Simulation summary

r2SCAN predicts that Be2GeSiN4 (space group Pc) has a V/N of 8.8 Å3/atom.

r2SCAN+rVV10 gives KCu3Ge4Si3S12 (space group P-43n) a V/N of 20.8 Å3/atom.

PBEsol gives Bi3O4F (space group I23) a V/N of 16.6 Å3/atom.

r2SCAN gives Pb2SiO5 (space group C2/c) a V/N of 14.0 Å3/atom.

r2SCAN predicts that NiOs9Cu6Zn2H2 (space group P3m1) has a V/N of 12.2 Å3/atom.

r2SCAN gives Li2Ba4(O2)5 (space group P2_1/c) a V/N of 14.8 Å3/atom.

r2SCAN predicts that nickel titanate (space group Imm2) has a V/N of 10.4 Å3/atom. Experimentally, NiTiO3 (R-3) has a volume of 10.11 Å³/atom (diffraction).

r2SCAN predicts that Sc2InS4 (space group Fd-3m) has a V/N of 22.6 Å3/atom.

HSE06 predicts that Sr2SiAs2TeO12 (space group C2/m) has a V/N of 12.6 Å3/atom.

r2SCAN predicts that Sm2YAu3Sb4 (space group Cc) has a V/N of 24.8 Å3/atom.

r2SCAN gives Ba6Mg19Al4 (space group I4/mmm) a V/N of 28.4 Å3/atom.

r2SCAN gives Co2Ni8Pt5 (space group C2/m) a V/N of 12.5 Å3/atom.

r2SCAN predicts that WCoB (space group C2/m) has a V/N of 10.2 Å3/atom. When WCoB (Pnma) is measured, the volume is 10.20 Å³/atom (diffraction).

r2SCAN gives BaAgScSeS2 (space group P21/m) a V/N of 24.0 Å3/atom.

r2SCAN predicts that Ni48Si16C (space group Fm-3m) (without spin polarization) has a V/N of 10.4 Å3/atom.

r2SCAN+rVV10 gives Bi6Hf9Te16 (space group P-1) a V/N of 32.0 Å3/atom.

r2SCAN gives calcite-type chromium borate a V/N of 8.6 Å3/atom. Experiment gives it a volume of 8.59 Å³/atom (diffraction).

r2SCAN+rVV10 predicts that Bi2Pd5Te6Br2 (space group P-3m1) has a V/N of 25.3 Å3/atom.

HSEsol predicts that Pb2YSbO6 (space group R3) has a V/N of 14.2 Å3/atom. Experiment gives Pb2YSbO6 (C2/c) a volume of 14.33 Å³/atom (300 K, diffraction).

r2SCAN predicts that LiCuO2 (space group Pnnm) has a V/N of 9.0 Å3/atom.

PBEsol gives Ca2MgMoO6 (space group P2_1/c) a V/N of 11.4 Å3/atom.

HSE06 gives Sr3GeS4 (space group Pmn2_1) a V/N of 26.8 Å3/atom.

r2SCAN predicts that BeAl2SnN4 (space group Pmn2_1) has a V/N of 10.7 Å3/atom.

r2SCAN gives bcc vanadium (without spin polarization) a V/N of 13.3 Å3/atom. In experiments on V (Im-3m), the volume is 13.82 Å³/atom (diffraction).